How well do first-principles methods describe Y2Ni7 (R-3m)?

Lattice constant c
- calculated, DFT (r2SCAN): 35.92 Å
- lab: 36.23 Å (rhombohedral Gd2Co7 type, hexagonal setting, powder XRD)
- lab: 36.26 Å (rhombohedral 3R, Gd2Co7-type, powder XRD)

Band gap
- calculated, r2SCAN+rVV10: 0.00 eV
- calculated, DFT (r2SCAN): 0.00 eV
- calculated, DFT (PBEsol): 0.00 eV
- lab: 0 eV (a metal, no gap)

Net moment
- calculated, DFT (PBEsol): 0.128 μB/atom
- calculated, DFT (r2SCAN): 0.199 μB/atom
- calculated, r2SCAN+rVV10: 0.201 μB/atom
- lab: 0.06244 μB (saturation moment per atom, 3-layer polytype, polycrystal, 5 K, magnetisation to 9 T)

Lattice constant a
- calculated, DFT (r2SCAN): 4.897 Å
- lab: 4.938 Å (3-layer polytype, polycrystal, powder XRD)
- lab: 4.947 Å (Gd2Co7 type)
- lab: 4.949 Å (Gd2Co7 type, powder)